Simulation summary

crystal  space group  system  experiment  theory  remark  result
VMo7  P4/mmm, No. 123  -  -  PET-OMat-S (machine-learned potential)  -  bulk modulus 243 GPa
Hf3MoC4  I4/mmm, No. 139  -  -  PBEsol  -  elastic constant C33 577.2 GPa; elastic constant C44 172.8 GPa; Poisson's ratio (Hill average) 0.207; longitudinal speed of sound in a polycrystal 6.659 km/s; transverse speed of sound in a polycrystal 4.046 km/s; elastic Debye temperature 587.8 K
CsRbZnFeH6  P3m1, No. 156  -  -  PET-OMat-S (machine-learned potential)  without LO-TO splitting  top optical phonon 1687 cm⁻¹
wurtzite ZnTe  P63mc  -2.4% biaxial strain in the (10-10) plane, other dimensions held  unstrained ZnTe (F-43m): electron mass = 0.13 m_e  N12  -  mean electron mass 0.14 electron masses
La5As4Sb  R-3m  -  -  TPSS  -  density of states within about 0.2 eV of the Fermi level 0.136 states/eV per atom
LiRhNiGa  F-43m  -  -  PBEsol  -  bulk modulus 155 GPa
lanthanum aluminum germanide (LaAlGe)  P-6m2, No. 187  -  LaAlGe (I41md): volume = 23.23 Å³/atom (diffraction)  WC  -  volume 23 Å³ per atom
Sr2UNiO6  Fm-3m, No. 225  -  -  TASK  -  largest spin moment on one atom 1.607 μB
In2Al3NSb4  R3m, No. 160  on the lattice of In2Ga3NSb4  -  r2SCAN  -  mean distance to the nearest neighbour 2.510 Å; mean distance from the Al site to its first shell of neighbours 2.516 Å
BaAuZn2Ge  I4mm  -  -  v2-sregTM  -  density of states within about 0.2 eV of the Fermi level 0.358 states/eV per atom
Zn2Sc2S2Se3  P-3m1, No. 164  -  -  SCAN+rVV10  -  energy of formation -1.1 eV per atom
In4Al2P5As  P3m1  +0.8% biaxial strain in the (0001) plane  -  PBEsol  -  mean electron mass 0.08 electron masses
wolframite indium tantalate  P2/c, No. 13  -  -  TASK  -  calculated smallest direct gap 5.155 eV
AuInGeS4  I-4, No. 82  -  -  PBEsol  -  lattice constant a 5.651 Å; lattice constant c 10.22 Å; density 5.216 g/cm³; mean distance to the nearest neighbour 2.306 Å
C6H12N2O8  P-1  -  -  HSE06+BSE  -  binding energy of the lowest direct exciton 4.041 eV; energy of the lowest bright exciton 4.216 eV
CuS  R3m  -  CuS (P63/mmc): volume = 17.04 Å³/atom (diffraction)  PBEsol  -  volume 17 Å³ per atom
Nb2WSe6  C2/m  -  -  OFR2  -  calculated band gap 0.0 eV
CrCo2Ge  Fm-3m  -  -  SCAN  -  net moment 1.0 μB per atom
SrZn4Sb4  I4/m, No. 87  -  -  HSE06  -  density of states within about 0.2 eV of the Fermi level 0.380 states/eV per atom
TiCo2NiSi5  P3m1, No. 156  -  -  OFR2  doubtful: it includes the strain energy of another functional's geometry  energy of formation -0.5 eV per atom
Lu2SnO  P4/nmm  +4.5% uniaxial strain along [110]  -  r2SCAN  -  volume 21 Å³ per atom
Ag2SnS2Te  Cmc21, No. 36  +1.5% uniaxial strain along [100]  -  SCAN0  -  calculated smallest direct gap 1.984 eV
alpha-tin selenide  -  -  band gap = 0.9 eV (orthorhombic)  HSE06  -  calculated band gap 1.1 eV
CdCuTiSe4  I-4, No. 82  -  -  PBEsol  -  volume 24 Å³ per atom